Calculated properties

1. Rb2TeO4 (I4/mmm): HSE12 computed minimum vertical band gap 3.954 eV, hole effective mass (harmonic mean over directions) 2.571 m0
2. BeCdHgSe3 (P3m1), +0.5% biaxial strain in the (0001) plane: HSE06 computed minimum vertical band gap 1.229 eV, hole effective mass (harmonic mean over directions) 0.264 m0, total energy per atom referenced to zero strain 0.269 meV/atom, direction-averaged in-plane stress σ_ip (positive for tension) 0.424 GPa
3. K4Cu2PSb (Amm2): r²SCAN computed minimum vertical band gap 1.412 eV
4. Rb2InGaAs2O (Cm), at 1 GPa: r²SCAN computed minimum vertical band gap 1.448 eV
5. HgN6 (P21/c), -1.5% biaxial strain in the (100) plane: HSE06+D3(BJ) computed minimum vertical band gap 3.711 eV
6. Y4OTe5 (C2/m): HISS (remark: doubtful: it relaxed to a cell whose proportions differ from the given one's by over 8%) computed minimum vertical band gap 1.120 eV, hole effective mass (harmonic mean over directions) 0.409 m0
7. BiNbO4 (P-1), -1% biaxial strain in the (010) plane: HSE06 computed minimum vertical band gap 3.692 eV [experiment: BiNbO4 (P-1): optical gap = 3.36 eV (at an unstated temperature, by diffuse reflectance, on a polycrystal)]
8. C8H9FN2O3 (P-1): HSE03+SOC computed minimum vertical band gap 4.013 eV
9. Ga3AlAs3Sb (R3m), +2.4% biaxial strain in the (0001) plane, other dimensions held: HSE06 computed minimum vertical band gap 0.481 eV, total energy per atom referenced to zero strain 13.41 meV/atom, direction-averaged in-plane stress σ_ip (positive for tension) 3.589 GPa
10. Cs4MgAs2 (R-3m): PBEsol computed minimum vertical band gap 0.753 eV
11. In2Al4As5Sb (P3m1), +0.5% biaxial strain in the (0001) plane: r²SCAN0 computed minimum vertical band gap 2.082 eV
12. Mg2InVO6 (R3): GW (G0W0@HSE06) computed minimum vertical band gap 3.941 eV
13. NS2 (P42nm), at 2 GPa: TASK computed minimum vertical band gap 1.812 eV
14. In3Ga2P4As (I-4m2), at 1.5 GPa: HSE06 computed minimum vertical band gap 1.565 eV
15. Sr3Ga3Si2SbO14 (P321), on the lattice of Ba3Ga3Si2SbO14: GW (G0W0@r²SCAN) computed minimum vertical band gap 5.796 eV, median energy of optical excitations 12.87 eV
16. BaGaBO4 (Pnma), on the lattice of PbGaBO4: revTPSS computed minimum vertical band gap 3.690 eV